* Ba3Fe2O5S (space group P4/mmm): MACE-MPA-0 (machine-learned potential) compression modulus 77 GPa
* RuTeTi (space group F-43m): DFT-PBE effective mass of electrons 0.65 m₀
* FeSe, 2D sheet, -2% uniaxial strain along the shortest lattice vector: DFT (LDA) (remark: doubtful) workfunction 4.6 eV
* Nb3P4Ta (space group C2), +1% [100] uniaxial strain: DFT-PBEsol a 4.739 Å, lattice parameter b 11.22 Å, c 4.693 Å, mass density 7.767 g/cm³, mean nearest-neighbor separation 2.516 Å, minimum first-shell distance around P 2.515 Å
* MoN2W (space group Pmm2), +1.5% uniaxial deformation along [100], cell otherwise fixed: DFT-r2SCAN mean nearest-neighbor separation 2.178 Å, minimum first-shell distance around Mo 2.197 Å, longest center-to-vertex distance in the Mo coordination polyhedron 2.236 Å
* Mo3Si8W (space group C2/m), (001) biaxial strain, ε = +0.8%: DFT-r2SCAN longest center-to-vertex distance in the Si coordination polyhedron 2.652 Å, relative change in the (001) interplanar spacing -0.336 %
* N2OSiTi (space group Cm): DFT-PBEsol direction-averaged hole mass mh (harmonic mean) 1.535 m₀
* ZrGe2SiO8 (space group C2/m): MACE-MPA-0 (machine-learned potential) cell volume per atom 10 Å3/atom
* CuAu-I ordered GaInAs2 (space group P-4m2), +0.5% biaxial strain in the (001) plane: PET-OMat-S (machine-learned potential) cell volume per atom 27 Å3/atom
* BiMg2SbYb (space group P3m1), -1.5% [0001] uniaxial strain: DFT-PBE a 4.734 Å, c 7.491 Å, mass density 6.309 g/cm³, mean nearest-neighbor separation 2.974 Å, minimum first-shell distance around Mg 2.890 Å, longest center-to-vertex distance in the Mg coordination polyhedron 3.368 Å
* CoFe4 (space group I4/mmm): PET-OMat-S (machine-learned potential) heat of formation 0.0 eV/atom
* MoO6W (space group P4mm): PET-OMat-S (machine-learned potential) lowest q = 0 optical phonon frequency ν_opt (minus sign if imaginary) -132.3 1/cm
* O8Si3Zr (space group P3): DFT-HSE06 calculated energy gap 6.8 eV
* Mg6N2PSb (space group P4/mmm), -2.4% [110] uniaxial strain: WC calculated smallest valence-to-conduction band gap at the same k-point 1.126 eV
* ScGa3Al2As6 (space group P3m1): DFT-PBEsol (remark: doubtful) effective mass of electrons 0.51 m₀
* CoNiRu (space group P3m1), at the lattice parameters of RuIrCo: DFT-PBEsol (remark: doubtful) DOS within ~0.4 eV of EF 1.451 states/eV per atom, max. atomic spin moment ms 1.803 μ_B
* FeS3SeTi2 (space group Cm): PET-OMat-S (machine-learned potential) (remark: without LO-TO splitting) highest-frequency Γ mode without LO–TO splitting 362 1/cm
* GeO6Si2 (space group C222): DFT-r2SCAN (remark: doubtful) direction-averaged hole mass mh (harmonic mean) 3.001 m₀
* Cu2GaInSe4 (space group I-4), (001) biaxial strain, ε = -2.4%: PET-OMat-S (machine-learned potential) cell volume per atom 23 Å3/atom
* O2Ti (space group P6422), (0001) biaxial strain, ε = -2%: Buckingham (force field) cell volume per atom 21 Å3/atom [observed: unstrained O2Ti (P42/mnm): volume 10.39 Å³/atom (diffraction)]
* Mg2O3Zn (space group P3m1), under biaxial strain of -2.4% in the (0001) plane, other dimensions fixed: mBJ effective mass of electrons 0.46 m₀
* MnZn (space group Pm-3m), (110) biaxial strain, ε = +1%: PET-OMat-S (machine-learned potential) cell volume per atom 14 Å3/atom [observed: unstrained MnZn (Pm-3m): volume 14.47 Å³/atom (diffraction)]
* Ba2O6TiZr (space group Fm-3m), (001) biaxial strain, ε = +1.5%: DFT-PBEsol (remark: doubtful) lowest q = 0 optical phonon frequency ν_opt (minus sign if imaginary) -44.52 1/cm
* AlGa2In3N6 (space group P3m1), +1.5% [11-20] uniaxial strain: DFT-PBEsol a 3.342 Å, c 16.37 Å, mass density 6.177 g/cm³, mean nearest-neighbor separation 2.005 Å, minimum first-shell distance around Ga 1.928 Å, longest center-to-vertex distance in the Ga coordination polyhedron 2.032 Å
* BrCuHgS (space group Pmma), (100) biaxial strain, ε = +1%: DFT (LDA) E(ε) − E(0) 0.748 meV/atom, average in-plane stress (σxx + σyy)/2 (tensile > 0) 0.534 GPa
* CdSeTeZn (space group R3m), +1.5% [1-100] uniaxial strain: PET-MAD-S 1.6 (machine-learned potential) (remark: without LO-TO splitting) highest-frequency Γ mode without LO–TO splitting 202 1/cm
* In4Se (space group P-421c): DFT-PBEsol DOS within ~0.2 eV of EF 0.498 states/eV per atom
* RhRu9 (space group P-6m2), (0001) biaxial strain, ε = -2.4%: GFN1-xTB (tight binding) E(ε) − E(0) 26.10 meV/atom, average in-plane stress (σxx + σyy)/2 (tensile > 0) -13.15 GPa
* InN3Sc2 (space group Immm), at 4 GPa: DFT-PBE lowest q = 0 optical phonon frequency ν_opt (minus sign if imaginary) 136.1 1/cm, average high-frequency dielectric constant 9.447, direction-averaged n(0) 3.074
* AlPS4 (space group P-42c), (001) biaxial strain, ε = +3%: PBE+D3(BJ) E(ε) − E(0) 7.360 meV/atom, average in-plane stress (σxx + σyy)/2 (tensile > 0) 1.692 GPa
* AgCuIn4 (space group I422): vdW-DF-C09 compression modulus 70 GPa
* Ta2Cr2TiC5 (space group I4/mmm): DFT-r2SCAN DOS within ~0.2 eV of EF 0.369 states/eV per atom, spin polarization near the Fermi level 58.71 %, max. atomic spin moment ms 2.477 μ_B